First-principles data

## Fe2PtMn2Ni2 intermetallic (space group #12)
PBEsol results
formation energy per atom: 0.02 eV per atom

## Nb6C5N (space group P-31m)
MS2 results
remark: doubtful: it includes the strain energy of another functional's geometry
formation energy per atom: -0.61 eV per atom

## Pt2TiS2Se4 (space group #156)
r²SCAN+D3(BJ) results
formation energy per atom: -0.77 eV per atom

## Cu2Al3 (space group P-3m1), +2.4% uniaxial strain along [1-100], other dimensions held
SCAN results
DOS near E_F (about ±0.2 eV): 0.256 states/eV per atom

## NbNi2 intermetallic (space group #139)
PET-OMat-S (machine-learned potential) results
elastic stiffness coefficient c44: 77.42 GPa
polycrystalline Poisson's ratio ν (Hill average): 0.354

## titanium niobium boride Ti2NbB4 (space group #71)
MS0 results
cell volume per atom: 9.9 A^3/atom

## AgBi intermetallic (space group #63)
r2SCAN results
cell volume per atom: 24.5 A^3/atom

## titanium bismuth phosphide Ti6Bi2P (space group #189)
MACE-MPA-0 (machine-learned potential) results
polycrystalline shear modulus in the Voigt-Reuss-Hill approximation: 56.73 GPa
VRH-averaged elastic modulus E: 145.7 GPa
elastic stiffness coefficient c11: 211.8 GPa
elastic stiffness coefficient c12: 93.44 GPa
elastic stiffness coefficient c13: 83.80 GPa
elastic stiffness coefficient c33: 119.2 GPa

## LaBa2SbO6 (space group #148)
PBEsol results
ε(0): 23.7
observed: static permittivity = 15.8 (polycrystal, resonant modes of a filled microwave cavity)

## Au3Pd7 intermetallic (space group #12)
EAM (force field) results
minimum optical phonon frequency ω_min at the Γ point (imaginary modes negative): 55.77 cm^-1

## C2Cl2FNS (space group P212121)
HSE06+D3 results
cell parameter a: 5.974 Å
b lattice parameter: 8.436 Å
lattice constant c: 11.61 Å
D_calc: 1.816 g cm⁻³
average nearest-neighbor distance ⟨d_NN⟩: 1.455 Å
shortest Cl–neighbor distance in the first coordination shell: 1.744 Å
observed: a = 5.933, b = 8.387, c = 11.57 Å (193 K, diffraction, on the paper's own axes)

## mercury arsenide HgAs2 (space group #33)
r2SCAN results
formation energy per atom: 0.03 eV per atom